Simulation summary

HfRh5 (Cmmm), -0.5% biaxial strain in the (001) plane; r²SCAN; mean atomic volume 14.6 Å3/atom
ordered LaNiSn<sub>0.5</sub>Si<sub>0.5</sub>As (P4mm), ε<sub>biax</sub> = -0.5% in the (001) plane; r²SCAN; mean atomic volume 21.6 Å3/atom
Ni<sub>3</sub>Pb<sub>4</sub> (C2/m); r²SCAN; mean atomic volume 20.0 Å3/atom
Hf<sub>4</sub>TiCr (Amm2); PET-OMat-S (machine-learned potential); mean atomic volume 19.7 Å3/atom
Sb2O3 (Pccn), -2.25% uniaxial strain along [001]; PBEsol; mean atomic volume 16.0 Å3/atom [lab value: unstrained Sb2O3 (Pccn): volume = 16.56 Å³/atom (diffraction)]
BaSnHf<sub>2</sub>O<sub>6</sub> (Pmm2); PBEsol; mean atomic volume 14.1 Å3/atom
Pb<sub>4</sub>CdTe<sub>5</sub> (I4/mmm), ε<sub>biax</sub> = +2% in the (001) plane; PBEsol; mean atomic volume 33.4 Å3/atom
Nb<sub>3</sub>Pt<sub>4</sub> (I4/mmm); SG4; mean atomic volume 16.2 Å3/atom
Sc<sub>3</sub>Cd<sub>2</sub>In (P4/mmm); PET-OMat-S (machine-learned potential); mean atomic volume 22.4 Å3/atom
Li<sub>3</sub>MoO<sub>3</sub>Br<sub>3</sub> (R3); HSE06; mean atomic volume 18.0 Å3/atom
rock-salt hafnium nitride (Fm-3m), -1.2% uniaxial deformation along [111]; MACE-MPA-0 (machine-learned potential); mean atomic volume 11.6 Å3/atom [lab value: unstrained HfN (Fm-3m): volume = 11.53 Å³/atom (diffraction)]
Sc<sub>5</sub>Ni (P6<sub>3</sub>/mmc); PBEsol; mean atomic volume 21.3 Å3/atom